Simulation summary

r2SCAN meta-GGA run on CsKMnCl4Br2 (I-4m2) finished: atomic volume = 29.4 Å3/atom
DFT-LDA run on MnAlGe (Pmmn), spins up-up-down-down finished: theoretical band-gap energy = 0.00 eV; vs observed: MnAlGe (P4/nmm): band gap 0 eV (metallic, no gap)
r2SCAN meta-GGA run on MnFeSn (Pnma), -2.4% biaxial strain in the (001) plane finished: net magnetic moment μ = 1.87 μB/atom
DFT (PBEsol) run on CrNiPd₆ (P4/mmm) (remark: not the ground state; doubtful) finished: polycrystalline transverse sound velocity = 2.576 km s⁻¹, Debye temperature Θ_D from the average sound velocity = 358.2 K
r2SCAN+D3(BJ) run on NOFCl₂ (P2₁/c) finished: theoretical E_g (direct) = 2.211 eV
r2SCAN meta-GGA run on CaNiSn (P4/nmm), -2% [001] uniaxial strain finished: average lateral strain = 0.481 %
evGW0@PBEsol run on CsGeSbI₆ (P312) finished: theoretical band-gap energy = 3.70 eV
DFT-LDA run on B19 TiAu martensite finished: net magnetic moment μ = 0.18 μB/atom